At the DFT (r2SCAN) level, ThSiO4 (space group I4_1/amd, tetragonal) shows a volume of 13.5 Å³ per atom. Measurements on it find a volume of 13.39 Å³/atom (diffraction).

At the MACE-MPA-0 (machine-learned potential) level, Ag3InBi2O6 (space group C2/m, monoclinic) shows a volume of 17.6 Å³ per atom.

At the MACE-MPA-0 (machine-learned potential) level, ordered Si0.375Ge0.625 (space group P-43m, cubic) shows a volume of 22.0 Å³ per atom.

According to MACE-MPA-0 (machine-learned potential), SnGeSb2Te5 (space group Cm, monoclinic) has a volume of 33.7 Å³ per atom.

At the DFT (r2SCAN) level, Al2S3 (space group R-3c, rhombohedral) shows a volume of 17.2 Å³ per atom.

At the r2SCAN+D3(BJ) level, β-GaS (space group P63/mmc) shows a volume of 21.6 Å³ per atom. Experiment gives GaS (P63/mmc) a volume of 21.57 Å³/atom (diffraction).

At the DFT (PBE) level, GaAlNP (space group R3m, rhombohedral) shows a volume of 15.9 Å³ per atom.

According to DFT (PBEsol), Cd2AsCl (space group P3m1, trigonal) has a volume of 28.7 Å³ per atom.